BeZn3Te4 (I-42m) by DFT-HSE06 → calculated Eg (direct) 2.662 eV
Ba2MoWO8 (I-4) by DFT-HSE06 → calculated Eg (direct) 5.883 eV
tetragonal barium titanate (P4mm), under +1.8% shear between [100] and [001] by LDA+U (remark: doubtful) → calculated Eg (direct) 2.158 eV; vs lab value: unstrained BaTiO3 (P4mm): smallest direct gap = 3.05 eV (298 K, optical absorption)
AlGaS2Se (Cm) by DFT-HSE06 → calculated Eg (direct) 2.244 eV, harmonic mean of the directional hole effective masses 0.777 m₀
Ca4GaTaO8 (Cmmm) by MS0 → calculated Eg (direct) 4.136 eV
Ba₃GeO (Pm3̄m) by LC-ωPBE → calculated Eg (direct) 3.552 eV; vs lab value: Ba3GeO (Pnma): optical gap = 0.58 eV (at an unstated temperature, by diffuse reflectance, on a polycrystal)
Hg₂Cd₃SeTe₄ (R3m) by DFT-r2SCAN → calculated Eg (direct) 0.216 eV
MoBiN₃ (Ama2), -1% uniaxial deformation along [100] by DFT-HSE06 → calculated Eg (direct) 2.047 eV, ΔE vs. the undeformed cell 1.190 meV atom⁻¹, axial stress under uniaxial loading (tensile positive) -2.111 GPa
AlGa₂BN₄ (P6̄m2) by DFT-HSE06 → calculated Eg (direct) 2.313 eV
Cd₅MgS₃Te₃ (P3m1) by TPSSh → calculated Eg (direct) 0.881 eV
Mg₃BeSe₂Te₂ (Pmm2) by r2SCAN0 → calculated Eg (direct) 3.846 eV
TiHfS₂Se₂ (P3̄m1) by HSE06+D3(BJ) (remark: doubtful) → calculated Eg (direct) 0.342 eV
Pb₃STeSe (C2/m), +2.4% equibiaxial strain in (100) by DFT-HSE06 → calculated Eg (direct) 0.923 eV, ΔE vs. the undeformed cell 6.554 meV atom⁻¹, mean in-plane stress σ∥ (positive = tensile) 1.358 GPa
BiNaKFr (P3̄m1), lattice parameters set to FrKNaSb values by N12-SX → calculated Eg (direct) 0.177 eV
C₂Cl₄N₃P (Cmcm), under 6 GPa by TASK → calculated Eg (direct) 4.098 eV
C₈H₉ClN₂O₃ (P1̄) by HSE03+SOC → calculated Eg (direct) 4.102 eV
Al₂GaInCu₄S₈ (Amm2), -1% uniaxial deformation along [100] by PBE0-1/3 → calculated Eg (direct) 3.385 eV
WMoTl₂SrO₈ (R3m) by DFT-HSE06 → calculated Eg (direct) 4.914 eV
C₁₄H₁₈Cu₂Cl₄N₂ (C2/m), lattice parameters set to C₁₄H₁₈Au₂Cl₄N₂ values by v2-sregTM → calculated Eg (direct) 0.227 eV
C₄₈H₂₆N₂₀ (P1̄), under 3 GPa by HSE06+D3(BJ) (remark: doubtful: the gap is so narrow that the bands may be crossed or inverted) → calculated Eg (direct) 0.236 eV
PO2 (Im-3) by r2SCAN+D3(BJ) → calculated Eg (direct) 3.820 eV
selenium (C222₁), +1% strain along the [100] axis, no transverse cell relaxation by GW (G₀W₀@PBE) → calculated Eg (direct) 1.950 eV; vs lab value: unstrained Se (P3221): smallest direct gap = 1.95 eV (at an unstated temperature)
C₄Cl₃CoO₄Ge (R3), under 1 GPa by HSE06+D3(BJ) → calculated Eg (direct) 4.662 eV
CdMgSe₂ (Amm2) by DFT-HSE06 → calculated Eg (direct) 2.350 eV, 50th-percentile optical transition energy 6.713 eV
C₂H₈ClN₅O (P1̄) by TASK → calculated Eg (direct) 5.378 eV
red lead (Pbam) by DFT-HSE06 → calculated Eg (direct) 2.644 eV, harmonic mean of the directional hole effective masses 0.663 m₀
K₅CsSb₂ (P3m1) by revPBE0 → calculated Eg (direct) 1.571 eV
CH3N3O2Se (P-1), on the lattice of CH3N3O2S by HSE06+D3(BJ) → calculated Eg (direct) 5.034 eV
BiNa₂Tl (Pmmn) by HSE12s → calculated Eg (direct) 0.618 eV
KCs₃F₄ (R3m) by PBE0 → calculated Eg (direct) 7.708 eV
AlHf2NbO8 (I-4m2), -0.8% biaxial strain in the (001) plane by DD-RSH-CAM → calculated Eg (direct) 5.245 eV, 50th-percentile optical transition energy 11.36 eV
HgMg3S3Te (P3m1) by HSEsol → calculated Eg (direct) 0.844 eV